We ran DFT (PBEsol) on Al1 C2 Ta2 Ti3 in P3m1 (on the lattice of Zr3Ta2AlC2) and found that its density of states within about 0.2 eV of the Fermi level is 0.787 states/eV per atom, its spin polarisation near the Fermi level is 13.32 %, its elastic constant C11 is 60.42 GPa, its elastic constant C12 is 190.5 GPa, its elastic constant C13 is 9.23 GPa and its elastic constant C33 is 107.5 GPa.
When FeRhPd2 in P4/mmm (on the lattice of FeRhNi2) is calculated with TPSS, the density of states within about 0.2 eV of the Fermi level is 0.869 states/eV per atom, the mean Fermi velocity is 3.633 10⁵ m/s, the spin polarisation near the Fermi level is -7.03 % and the largest spin moment on one atom is 2.982 μB.
We ran MS2 on Ag3 Bi1 Se4 in I-42m and found that its density of states within about 0.2 eV of the Fermi level is 0.466 states/eV per atom.
When Bi5 In1 Sr2 in I4/mmm (started as I4/mmm) is calculated with r2SCAN+SOC, the density of states within about 0.2 eV of the Fermi level is 0.588 states/eV per atom.
We ran SCAN on Ag1 Al1 Ru1 Ta1 in F-43m and found that its density of states within about 0.2 eV of the Fermi level is 0.875 states/eV per atom and its mean Fermi velocity is 2.720 10⁵ m/s.
When L21 NbCo₂Al (-1% uniaxial strain along [001]) is calculated with vdW-DF2, the density of states within about 0.2 eV of the Fermi level is 0.297 states/eV per atom, the mean Fermi velocity is 3.493 10⁵ m/s, the spin polarisation near the Fermi level is 87.48 %, the largest spin moment on one atom is 1.017 μB, the energy relative to the unstrained cell is 0.753 meV/atom and the uniaxial stress, positive in tension is -1.669 GPa. In the lab, unstrained NbCo2Al (Fm-3m) shows an ordered moment of 0.67 μB (for Co).
We ran r2SCAN+rVV10 on Mo4 Ru1 Ti5 in P4/mmm and found that its density of states within about 0.2 eV of the Fermi level is 1.282 states/eV per atom.
When Bi2 Ca1 Hg2 Na2 in R-3m is calculated with r2SCAN+SOC, the density of states within about 0.2 eV of the Fermi level is 0.338 states/eV per atom.